DFT results

| Compound | Space group | Case | lab value | Theory | Remark | Result |
|---|---|---|---|---|---|---|
| MnS2 (manganese disulfide) | Pnma | +1.6% biaxial strain parallel to (001) | unstrained MnS2 (Pa-3): volume = 18.76 Å³/atom (diffraction) | PET-OMat-S (machine-learned potential) | doubtful: it relaxed to a cell whose proportions differ from the given one's by over 8% | volume 17.6 Å³ per atom |
| SnPbSeTe | R3m | - | - | rVV10 | without LO-TO splitting | highest zone-center phonon frequency 120 cm⁻¹ |
| tetragonal BTO | - | - | volume = 12.81 Å³/atom (298 K, diffraction) | r2SCAN meta-GGA | - | volume 13.0 Å³ per atom |
| BeGeCTe | I212121 | - | - | DFT (PBEsol) | - | volume 16.6 Å³ per atom |
| SmPd2Ga2 | I4/mmm | -2.4% uniaxial strain parallel to [100] | unstrained SmPd2Ga2 (I4/mmm): a = 4.217, c = 10.414 Å (298 K, diffraction) | DFT (PBE) | - | lattice constant c 10.98 Å; density 8.571 g/cm³; mean distance to the nearest neighbour 2.679 Å; shortest distance from Pd to its first shell of neighbours 2.534 Å; longest distance from Pd to its first shell of neighbours 2.549 Å; mean transverse strain 0.914 % |
| GeSb2Se4 | - | sheet | - | DFT (PBE) | doubtful | work function 5.64 eV |
| LaHg5 | P6/mmm | - | - | DFT (PBE) | - | volume 27.2 Å³ per atom |
| AlB6N6As | Fmm2 | - | - | PBE+D3(BJ) | - | density of states within about 0.4 eV of the Fermi level 0.085 states/eV per atom |
| Ag6InSn | P4/mmm | - | - | DFT (PBE) | - | lattice constant a 4.290 Å; lattice constant c 8.357 Å; density 9.508 g/cm³; mean distance to the nearest neighbour 2.990 Å; shortest distance from In to its first shell of neighbours 2.985 Å; longest distance from In to its first shell of neighbours 3.034 Å |
| TaMoSe4 | Cm | +1% biaxial strain parallel to (100) | - | optB88-vdW | - | density of states within about 0.2 eV of the Fermi level 0.529 states/eV per atom |
| NbSSe | P-6m2 | - | - | DFT (PBEsol) | doubtful: it includes the strain energy of another functional's geometry | formation energy -1.00 eV per atom |
| SrLaPd4As4 | C2/m | - | - | r2SCAN+rVV10 | - | density of states within about 0.2 eV of the Fermi level 0.361 states/eV per atom |
| In2CuSn3 | P63/mmc | with the lattice vectors of Au2CuSn3 | - | r2SCAN meta-GGA | - | mean distance to the nearest neighbour 2.656 Å; mean distance from the In site to its 8 nearest neighbours 2.875 Å |
| Ag3CuS2 | Ibam | - | Ag3CuS2 (jalpaite, I41/amd): density = 6.82 g/cm³ | DFT (PBEsol) | - | lattice constant a 7.328 Å; lattice constant b 10.82 Å; lattice constant c 6.012 Å; density 6.285 g/cm³; mean distance to the nearest neighbour 2.336 Å |
| Ba2Ni5Ge4 | C2/m | - | - | DFT (PBE) | - | largest spin moment on one atom 0.000 μB |
| Si2SnGeO8 | Cmm2 | - | - | DFT (PBEsol) | - | bulk modulus 246 GPa |